We ran r2SCAN on LiMn2FeC (P4/mmm) and found that its average volume per atom is 12.7 Å^3/atom. We ran r2SCAN on Cr5Se7Cl (R3m) and found that its average volume per atom is 21.0 Å^3/atom. When KAlSi (Pnma) is calculated with LAK, the average volume per atom is 22.3 Å^3/atom. We ran PBE on Cr6GeSe (Pm-3) and found that its average volume per atom is 12.0 Å^3/atom. When Zr5Pt3C (P63/mcm) is calculated with r2SCAN, the average volume per atom is 17.8 Å^3/atom. When Ba2AuBi (Fm-3m) is calculated with HSE06, the average volume per atom is 36.6 Å^3/atom. When BaLuScO4 (C2/m) is calculated with r2SCAN, the average volume per atom is 14.3 Å^3/atom. We ran r2SCAN on YNiSb2 (P4/nmm) and found that its average volume per atom is 22.3 Å^3/atom. We ran r2SCAN on RhH3 (R-3c) (no spin) and found that its average volume per atom is 6.8 Å^3/atom. We ran PBE on Pt3In7 (Im-3m) and found that its average volume per atom is 22.2 Å^3/atom. Experimentally, it has a volume of 20.95 Å³/atom (293 K, diffraction). When YbGa (Pm-3m) is calculated with r2SCAN, the average volume per atom is 22.6 Å^3/atom. In experiments on YbGa (P4/mmm), the volume is 22.97 Å³/atom (diffraction). When Ge2As2Te5 (P-3m1) is calculated with r2SCAN+D4, the average volume per atom is 27.4 Å^3/atom. We ran r2SCAN on Ti2Cu2In (I4/mmm) and found that its average volume per atom is 15.7 Å^3/atom. We ran r2SCAN on LaLu2Y2S5 (I4/mmm) and found that its average volume per atom is 21.4 Å^3/atom. We ran PBE0 on LaZrF7 (Cmcm) and found that its average volume per atom is 19.8 Å^3/atom. When LiB3O5 (P21) is calculated with r2SCAN+rVV10, the average volume per atom is 9.1 Å^3/atom. In experiments on LiB3O5 (Pna21), the volume is 8.98 Å³/atom (123 K, diffraction). We ran r2SCAN on GdFeNi4Si3 (P4/mmm) and found that its average volume per atom is 13.3 Å^3/atom. We ran r2SCAN on LiRuB (Fddd) and found that its average volume per atom is 12.1 Å^3/atom. When LiBH4 (Cc) is calculated with PBE, the average volume per atom is 8.5 Å^3/atom. When O3-NaScO2 (R-3m) (no spin) is calculated with r2SCAN, the average volume per atom is 11.6 Å^3/atom. Experimentally, NaScO2 (R-3m) has a volume of 11.77 Å³/atom (diffraction). When MnMoCl5 (C2221) is calculated with r2SCAN+U+rVV10, the average volume per atom is 24.9 Å^3/atom. We ran r2SCAN on CeBeB5 (I4/mmm) and found that its average volume per atom is 10.8 Å^3/atom. When CuCd2InSe4 (I-42m) is calculated with r2SCAN+rVV10, the average volume per atom is 26.2 Å^3/atom. When Ni2MnSe3 (P63/mmc) is calculated with r2SCAN+rVV10, the average volume per atom is 17.0 Å^3/atom. When W11B4P4 (P-4m2) is calculated with r2SCAN, the average volume per atom is 13.0 Å^3/atom. We ran r2SCAN on Li2GaAlO4 (C2221) and found that its average volume per atom is 10.8 Å^3/atom. When CuH4TeO6 (C2) is calculated with PBE, the average volume per atom is 11.4 Å^3/atom. When L1₂-ordered Pt3Ag is calculated with r2SCAN, the average volume per atom is 15.6 Å^3/atom. Experimentally, it has a volume of 14.83 Å³/atom (diffraction). We ran PBE on CdSb2O6 (P-31m) and found that its average volume per atom is 13.4 Å^3/atom. When NpOsB4 (Pbam) is calculated with r2SCAN, the average volume per atom is 10.3 Å^3/atom. We ran r2SCANh on cubic RbMnF3 and found that its average volume per atom is 15.0 Å^3/atom. When TlFe2S2 (Cmcm) is calculated with r2SCAN, the average volume per atom is 19.6 Å^3/atom.